ErIrGe (Pnma)
functional: r2SCAN meta-GGA
atomic volume: 18.4 A^3/atom

monoclinic Ba2CaGe2N2 (#11), elements: Ba and Ca
functional: r2SCAN meta-GGA
lowest Ba–Ca antisite pair formation energy: 0.30 eV

triclinic trizinc divanadate (#2)
functional: r2SCAN+U
atomic volume: 12.3 A^3/atom

SrNb2O6 (Pbcn)
functional: HSE06 hybrid DFT
largest principal value of the lattice thermal conductivity tensor at 300 K (HSE06, phonon BTE): 4.79 W m⁻¹ K⁻¹

monoclinic ZrSnO4 (#13)
functional: a fit to the RPA's screening (on r2SCAN's bands)
range-separation parameter μ: 1.44 Å⁻¹

orthorhombic MgBe2Se3 (#36), temperature: 900, bands: hse06, carriers: electrons, doping: 19
functional: derived from AMSET without the carriers' screening of phonons (r2SCAN's bands fitted to HSE06's, with spin-orbit coupling), and from the phonons' Boltzmann equation (r2SCAN+rVV10)
figure of merit zT at 900 K and optimal electron doping, with κ_l scaled from its 300 K value: 0.384

orthorhombic LuInO3 (#73)
functional: PBE0
heat of formation: -2.65 eV per atom

monoclinic Sn2WO5 (#14)
functional: HSE06+D3
calculated E_gap: 2.92 eV

magnesite (MgCO3) (R-3c)
functional: r2SCAN+rVV10
maximum zone-center phonon frequency without the nonanalytic correction: 1460 cm^-1
Raman shift of the strongest line from 120 to 400 cm⁻¹: 344 cm^-1
scattering efficiency S of the strongest band at Raman shifts from 120 to 400 cm⁻¹: 15.3 10⁻⁹ per cm and steradian
fraction of the full spectrum's integrated Raman intensity due to the strongest line from 120 to 400 cm⁻¹: 23 %
combined scattering efficiency of all Raman peaks from 120 to 400 cm⁻¹ (longitudinal optical phonons omitted): 17.1 10⁻⁹ per cm and steradian
expt.: highest zone-centre phonon = 1446 cm⁻¹ (single crystal, Raman)

tetragonal CuHg2GaS4 (#82)
functional: HSE06 hybrid DFT
phonon thermal conductivity along a at 300 K from the BTE with HSE06 force constants: 1.49 W m⁻¹ K⁻¹
HSE06 phonon thermal conductivity in the b direction at 300 K from Boltzmann transport theory: 1.49 W m⁻¹ K⁻¹
phonon thermal conductivity along c at 300 K from Boltzmann transport calculations with the HSE06 hybrid functional: 1.32 W m⁻¹ K⁻¹
phonon MFP at 50% of cumulative κ_L at 300 K from the HSE06 Boltzmann transport equation: 88.9 nm
HSE06-BTE average κ_lat at 300 K with no isotope scattering: 1.44 W m⁻¹ K⁻¹
four-phonon scattering fraction for heat-carrying phonons at 300 K (BTE, HSE06): 28.8 %

tetragonal V2Ru2Ge (#139)
functional: r2SCAN meta-GGA
atomic volume: 13.3 A^3/atom

(10-11)-oriented hexagonal PrAuIn surface (#189)
functional: r2SCAN meta-GGA
surface energy γ: 1.07 J/m²